Formula & Symmetry & measured & Functional & Volume [Å³/atom] \\
\hline
Ca$_{3}$Mg$_{2}$Ag & P4/mmm, tetragonal & - & DFT (r2SCAN) & 29.1 \\
Ti$_{2}$Rh$_{9}$Zn & P4/mmm, tetragonal & - & DFT (r2SCAN) & 13.9 \\
BaMgAu$_{2}$Zn & I$\bar{4}$m2, tetragonal & - & DFT (r2SCAN) & 23.9 \\
SrMg$_{3}$In & P2$_{1}$/m, monoclinic & - & DFT (r2SCAN) & 28.6 \\
AgMn2S4 & Fd-3m & - & DFT (r2SCAN) & 19.0 \\
Bi4V2O11 & P1 & - & r2SCAN+rVV10 & 16.9 \\
In$_{3}$Te & R$\bar{3}$m, rhombohedral & - & r2SCAN+rVV10 & 28.8 \\
Ba3Fe2Ge4O14 & C2 & - & r2SCAN+U & 14.5 \\
LaCoN$_{3}$ & Cmmm, orthorhombic & - & DFT (r2SCAN) & 12.9 \\
Sc$_{3}$Co$_{2}$Zn$_{9}$ & Immm, orthorhombic & - & DFT (r2SCAN) & 15.4 \\
Ba$_{2}$GdTaO$_{6}$ & Fm$\bar{3}$m, cubic & - & DFT (r2SCAN) & 15.5 \\
Ba$_{2}$YSe$_{3}$ & C2/m, monoclinic & - & r2SCAN+rVV10 & 30.9 \\
CeIn$_{2}$WO$_{8}$ & Cmmm, orthorhombic & - & DFT (r2SCAN) & 13.1 \\
Rb$_{2}$Zn(N$_{3}$)$_{4}$ & Pca2$_{1}$, orthorhombic & - & DFT (r2SCAN) & 16.6 \\
monoclinic WRb$_{2}$Br$_{4}$Cl$_{2}$ & C2/m, monoclinic & - & r2SCAN+U+rVV10 & 30.5 \\
Ba3Ca5 & R-3m & - & DFT (r2SCAN) & 50.7 \\
BaCaGa2 & P4/mmm & - & DFT (r2SCAN) & 28.9 \\
V$_{2}$MoSe$_{4}$S$_{2}$ & P3m1, trigonal & - & r2SCAN+rVV10 & 20.2 \\
MnSbSe$_{2}$ & P2$_{1}$/m, monoclinic & - & r2SCAN+rVV10 & 24.8 \\
monoclinic LuCs$_{2}$P$_{2}$S$_{7}$ & C2, monoclinic & - & r2SCAN+rVV10 & 26.5 \\
LaNiGa & P21/c & volume = 20.64 Å³/atom (diffraction) & DFT (r2SCAN) & 20.8 \\
YRh$_{4}$ZnIn$_{2}$ & P4/mmm, tetragonal & - & DFT (r2SCAN) & 16.4 \\
SrYPt$_{4}$ & F$\bar{4}$3m, cubic & - & DFT (r2SCAN) & 19.2 \\
YZrCo$_{2}$ & Amm2, orthorhombic & - & DFT (r2SCAN) & 18.7 \\